Within vdW-DF-C09, RbNbCl6 [C2/m] is found to have a ΔHf of -1.79 eV/atom. C22H24S2 [P-1] (under 3 GPa) was studied in M08-SO, where its calculated minimum direct band gap equals 5.563 eV. Al2B6N5P3 [P3m1] (+1% uniaxial strain along [1-100]) was studied in r2SCAN0, where its calculated minimum direct band gap equals 2.615 eV and its 50th-percentile optical transition energy equals 9.342 eV. PdFe8Pt3 [P2/m] was studied in HSE06, where its mean atomic volume equals 13.9 Å3/atom. ordered GeSe0.25Te0.75 [Cm] was studied in PET-MAD-S 1.6 (machine-learned potential), where its ΔHf equals -0.06 eV/atom. In experiments on YTaO4 (P2/c), the optical gap is 5.1 eV (at an unstated temperature, from absorption and luminescence, on a powder). M'-type YTaO4 was studied in GLLB-SC, where its calculated band gap Eg equals 6.82 eV. C2H4N2S2 [P2_1/c] was studied in LDA (remark: doubtful), where its hole effective mass (harmonic mean over directions) equals 2.553 m_e. Within GGA-PBEsol, V2IrNi2Si4 [P3m1] (-1% [0001] uniaxial strain) is found to have a density of states within about 0.2 eV of the Fermi energy of 0.547 states/eV per atom, a spin polarisation of the electronic states near the Fermi level of 34.32 %, a highest spin moment of any atom of 0.631 μB, a strain energy per atom of 0.958 meV per atom and a uniaxial stress σ (positive in tension) of -2.024 GPa.